As measured, unstrained Zr2N2S (P-3m1) has a volume of 14.43 Å³/atom (diffraction). When Zr<sub>2</sub>N<sub>2</sub>S [P-3m1] (uniaxial strain ∥ [0001]: -2.4%) is calculated with PBEsol, the average volume per atom is 14 Å^3/atom.
When NaLa<sub>2</sub>TaO<sub>6</sub> [P2<sub>1</sub>/c] is calculated with r2SCAN, the minimum first-shell distance around La is 2.372 angstrom and the maximum distance from La to its first-shell neighbors is 2.826 angstrom.
When ordered Sr<sub>0.75</sub>Ca<sub>0.25</sub>O [Pm-3m] (uniaxial strain ∥ [001]: -1%) is calculated with PBEsol, the lowest zone-centre optic mode frequency (negative when imaginary) is 52.60 cm-1.
Experiment gives RbAuS (Cmcm) a = 6.639, b = 8.119, c = 6.596 Å (diffraction, on the paper's own axes). We ran r2SCAN on RbAuS [Cmcm] and found that its density ρ is 5.750 g/cm^3, its mean nearest-neighbor separation is 2.670 angstrom, its unit-cell parameter a is 6.648 angstrom, its lattice parameter b is 8.149 angstrom, its c is 6.706 angstrom and its mean Rb-site bond distance (CN = 13) is 3.678 angstrom.
We ran LDA on RbO<sub>2</sub>Cl [Cmcm] (under +1.8% shear between [001] and [100]) and found that its elastic strain energy is 0.197 meV per atom and its tangential stress is 0.159 GPa.
We ran r2SCAN on Nb3Hg [Pm-3n] and found that its density of states within about 0.2 eV of the Fermi energy is 1.545 states/eV per atom.
When MgO [P42/mnm] (-1.5% uniaxial strain along [110]) is calculated with PET-OMAD-S (machine-learned potential), the elastic strain energy is 1.087 meV per atom and the axial stress under uniaxial loading (tensile positive) is -1.805 GPa.
When ScTaO4 [Pnc2] is calculated with PBEsol (remark: without LO-TO splitting), the highest-frequency Γ mode without LO–TO splitting is 842 cm-1.
Experiment gives Pt3Mg (Pm-3m) a = 3.906 Å (Cu3Au type). We ran r2SCAN on Pt<sub>3</sub>Mg [Pm-3m] and found that its density ρ is 16.70 g/cm^3, its mean nearest-neighbor separation is 2.778 angstrom, its unit-cell parameter a is 3.928 angstrom and its mean nearest-neighbour (NN) distance of magnesium for a coordination number of 12 is 2.778 angstrom.
We ran PBEsol on SrCaRh4Sn4 [Cmmm] (+3% uniaxial strain along [001]) and found that its density of states within about 0.2 eV of the Fermi energy is 0.476 states/eV per atom, its elastic strain energy is 7.022 meV per atom and its axial stress under uniaxial loading (tensile positive) is 2.863 GPa.
We ran r2SCAN on Au<sub>4</sub>Cr [I4/m] (remark: not the ground state) and found that its average volume per atom is 17 Å^3/atom.
We ran LAK on La2W4Pb3SiC2 [I4mm] (remark: doubtful: it includes the strain energy of another functional's geometry) and found that its formation energy per atom is 0.2 eV per atom.
When La<sub>2</sub>Au<sub>4</sub>Zn<sub>2</sub>GaSn [C222] is calculated with AM05, the density of states within about 0.4 eV of the Fermi energy is 0.555 states/eV per atom.
We ran rVV10 on BiSb3S2Te4 [R3m] and found that its average volume per atom is 31 Å^3/atom.
We ran optB86b-vdW on GaSn<sub>2</sub> [C2/m] and found that its calculated E<sub>gap</sub> is 0.0 eV.
We ran MACE-MPA-0 (machine-learned potential) on Hf<sub>2</sub>CrN<sub>3</sub> [Immm] (ε<sub>biax</sub> = +1.5% in the (001) plane, all other strains zero) (remark: without LO-TO splitting) and found that its highest-frequency Γ mode without LO–TO splitting is 484 cm-1.
We ran PET-MAD-S 1.6 (machine-learned potential) on CaLaCuGa [F-43m] and found that its formation energy per atom is -0.3 eV per atom.
When SrS2 [I4/mcm] is calculated with rMS-RPBEl, the formation energy per atom is -1.4 eV per atom.
In experiments on unstrained V2AlC (MAX phase), the band gap is 0 eV (metallic, no gap). We ran AM05 on V2AlC [R-3m] (on the lattice of Ti2AlC) and found that its calculated E<sub>gap</sub> is 0.0 eV.
We ran vdW-DF2 on RhPd [P4/mmm] (on the lattice of RhNi) and found that its density of states within about 0.2 eV of the Fermi energy is 1.473 states/eV per atom and its ⟨v<sub>F</sub>⟩ is 3.923 10⁵ m/s.
When Na<sub>2</sub>Ga<sub>2</sub>STe<sub>3</sub> [P3m1] is calculated with HSE06+D3(BJ), the average volume per atom is 29 Å^3/atom.
We ran r2SCAN on TiAuZn [P4mm] and found that its formation energy per atom is -0.3 eV per atom.
We ran BEEF-vdW on ScAl<sub>2</sub>N<sub>3</sub> [I-4m2] and found that its Hill-averaged shear modulus G<sub>H</sub> is 73.74 GPa, its Young's modulus (Voigt–Reuss–Hill average) is 193.4 GPa, its elastic tensor component C<sub>11</sub> is 321.8 GPa, its elastic tensor component C<sub>12</sub> is 48.45 GPa and its elastic tensor component C<sub>13</sub> is 138.4 GPa.
We ran r2SCAN on SrIrZnCd [Cm] and found that its average volume per atom is 24 Å^3/atom.